[vdW-DF-cx] KCdSb [P4/nmm, tetragonal]: average volume per atom = 31.6 Å^3/atom
[GW (G0W0@PBE)] AlIn2GaN4 [Cm, monoclinic]: theoretical band-gap energy = 1.35 eV
[PBEsol] GaAlN2 [P4/mmm, tetragonal], +0.8% (001) biaxial strain: a-axis lattice constant = 2.951 angstrom, c-axis lattice parameter = 4.114 angstrom, density = 5.782 g/cm³, nearest-neighbor distance averaged over all atoms = 2.057 angstrom, shortest N–neighbor distance in the first coordination shell = 2.057 angstrom, longest N bond length in the first coordination shell = 2.086 angstrom
[PBEsol] Ni4Cu3In7 [P3m1] (remark: doubtful): ΔEf = 0.25 eV per atom
[MACE-MPA-0 (machine-learned potential)] CaPbGe2O6 [P4/mmm, tetragonal] (remark: without LO-TO splitting): highest Γ-point phonon frequency = 688 cm^-1
[rev-vdW-DF2] Ba3ZrTi2O9 [P4mm], +2.4% uniaxial strain along [100], other dimensions held: theoretical minimum direct band gap = 2.009 eV
[optB88-vdW] CdGeAs2 [I-42d], on the lattice of CdSiAs2: frequency of the lowest Γ-point optical mode (negative values denote imaginary frequencies) = 24.05 cm^-1
[r2SCAN] LiNa2CuSe2 [P-6m2, hexagonal], +0.5% (0001) biaxial strain: average volume per atom = 20.0 Å^3/atom
[PET-MAD-S 1.6 (machine-learned potential)] β-Si3N4 [P63/m, hexagonal]: average volume per atom = 10.4 Å^3/atom [observed: volume = 10.40 Å³/atom (295 K, diffraction)]
[PBE+D3(BJ)] GeSiO4 [C2, monoclinic], +1.5% equibiaxial strain in (001), other strain components zero: conduction-band effective mass = 0.83 m0
[PBEsol] Ga3AlSb4 [R3m, rhombohedral]: ΔEf = -0.12 eV per atom
[MACE-MPA-0 (machine-learned potential)] LaFePtSn2 [I-4m2, tetragonal] (remark: without LO-TO splitting): highest Γ-point phonon frequency = 181 cm^-1
[MACE-MPA-0 (machine-learned potential)] Pb2TiSnO6 [P4mm, tetragonal]: average volume per atom = 13.6 Å^3/atom
[PBE+U] VF2Cl [P4/mmm, tetragonal]: magnetic moment per atom = 0.50 μB per atom
[r2SCAN] In2TeS [Fmmm], -1.6% biaxial strain in the (001) plane: a-axis lattice constant = 6.873 angstrom, b lattice parameter = 11.56 angstrom, c-axis lattice parameter = 11.90 angstrom, density = 5.466 g/cm³, nearest-neighbor distance averaged over all atoms = 2.811 angstrom, shortest Te–neighbor distance in the first coordination shell = 2.800 angstrom
[PBEsol] W6Ag [Fmmm, orthorhombic]: a-axis lattice constant = 3.155 angstrom, b lattice parameter = 4.436 angstrom, c-axis lattice parameter = 31.71 angstrom, density = 18.12 g/cm³, nearest-neighbor distance averaged over all atoms = 2.713 angstrom, shortest Ag–neighbor distance in the first coordination shell = 2.722 angstrom